| compound | symmetry | system | experiment | theory | remark | result |
|---|---|---|---|---|---|---|
| C1 Ga2 S1 | R3m | - | - | DFT (PBEsol) | doubtful | ρ 4.803 g/cm^3; mean nearest-neighbour (NN) spacing 2.061 Å; lattice constant a 3.468 Å; Ga-site bond distance averaged over the first neighbor shell 2.010 Å |
| Ga1 In2 La1 O6 | R3 | - | - | DFT (PBE) | - | ρ 6.763 g/cm^3; mean nearest-neighbour (NN) spacing 2.093 Å; lattice constant a 5.577 Å; c 14.61 Å; ⟨dNN⟩ (In site, 6-fold coordination) 2.222 Å |
| rock-salt strontium monoxide | - | +2% uniaxial strain along [001] | unstrained SrO (rock salt, Fm-3m): density 4.99 g/cm³ (300 K, X-ray density) | DFT (PBEsol) | - | ρ 5.026 g/cm^3; mean nearest-neighbour (NN) spacing 2.557 Å; minimum first-shell coordination distance d_min of O 2.557 Å; longest O bond length in the first coordination shell 2.618 Å; avg. transverse strain εT -0.392 % |
| CrB-type yttrium monosilicide | Cmcm | - | density 4.53 g/cm³ (X-ray), a = 4.26, b = 10.53, c = 3.83 Å (orthorhombic Cmcm, 300 K, powder XRD, on the paper's own axes) | DFT (PBE) | - | ρ 4.481 g/cm^3; mean nearest-neighbour (NN) spacing 2.728 Å; lattice constant a 4.280 Å; lattice constant b 10.56 Å; c 3.837 Å; ⟨dNN⟩ (Y site, 15-fold coordination) 3.371 Å |
| LaAgOS (lanthanum silver oxysulfide) | P3m1 | - | LaAgOS (P4/nmm): density 6.3 g/cm³ (directly measured, not from X-ray cell, measured density) | DFT (PBEsol) | - | ρ 5.717 g/cm^3; mean nearest-neighbour (NN) spacing 2.393 Å; lattice constant a 4.135 Å; c 5.784 Å; ⟨dNN⟩ (S site, 3-fold coordination) 2.399 Å |
| HfSiO4 | R-3m | - | HfSiO4 (tetragonal, I41/amd): density 7 g/cm³ (298 K) | DFT (PBE) | - | ρ 3.211 g/cm^3; mean nearest-neighbour (NN) spacing 1.706 Å; lattice constant a 5.844 Å; c 28.39 Å; ⟨dNN⟩ (Hf site, 4-fold coordination) 1.939 Å |
| Ca1 Sb2 Zr1 | R-3m | - | - | DFT (PBE) | - | ρ 5.501 g/cm^3; mean nearest-neighbour (NN) spacing 3.003 Å; lattice constant a 4.209 Å; c 22.13 Å; ⟨dNN⟩ (Sb site, 6-fold coordination) 3.053 Å |
| Heusler ZnCo2Ge | - | - | a = 5.74 Å (MnCu2Al type) | DFT (PBE) | - | ρ 8.966 g/cm^3; mean nearest-neighbour (NN) spacing 2.487 Å; lattice constant a 5.744 Å; ⟨dNN⟩ (Zn site, 8-fold coordination) 2.487 Å |